DFT results

We ran PBE on the hafnium cobalt antimonide Hf4CoSb2 [I4/mcm] and found that its average volume per atom is 21.7 Å³/atom.

We ran PBE+rVV10L on the Cr-Ga compound CrGa4 [Im-3m] and found that its average volume per atom is 17.9 Å³/atom.

When Cd4S2SeTe [Pmm2] (Pm chemical order, 62% hetero-pairs) is calculated with SevenNet-0 (machine-learned potential), the average volume per atom is 29.4 Å³/atom.

When CrNaO4Si [P2_13] is calculated with PBE+U, the average volume per atom is 15.6 Å³/atom.

In experiments on NaBiO2 (C2/c), the volume is 15.60 Å³/atom (diffraction). When NaBiO2 [P4mm] is calculated with MACE-MPA-0 (machine-learned potential), the average volume per atom is 16.6 Å³/atom.

We ran PBE on RuCo [R-3m] (remark: not the ground state) and found that its average volume per atom is 12.4 Å³/atom.

Experiment gives unstrained P (Cmce) a volume of 19.03 Å³/atom (293 K, diffraction). We ran PBE+D3(BJ) on P [Cmce] ((010) biaxial strain, ε = +0.8%) and found that its average volume per atom is 17.9 Å³/atom.

In experiments on unstrained ZrCl3 (C2/m), the volume is 40.84 Å³/atom (diffraction). When the zirconium chloride ZrCl3 [P6_3/mcm] (uniaxial strain ε = +1.5% along [1-100]) is calculated with PBE+D3(BJ), the average volume per atom is 26.4 Å³/atom.